DFT results

Compound; Symmetry; System; Theory; Result; observed
cubic cobalt (Co); No. 225; +1.5% uniaxial strain along [111]; DFT (PBE); "density of states within about 0.2 eV of the Fermi level 1.179 states/eV per atom; mean Fermi velocity 3.708 10⁵ m/s; spin polarisation near the Fermi level -74.03 %; largest spin moment on one atom 1.742 μB; energy relative to the unstrained cell 2.815 meV/atom; uniaxial stress, positive in tension 5.348 GPa"; Co (cubic close-packed (fcc), nanocrystalline, Fm-3m): ordered moment = 1.8 μB (film, 21.6 nm, for Co, 300 K, SQUID magnetometry)
tetragonal Li2GeWO6; No. 83; on the lattice of Li2PbWO6; DFT (PBE); calculated band gap 0.76 eV; -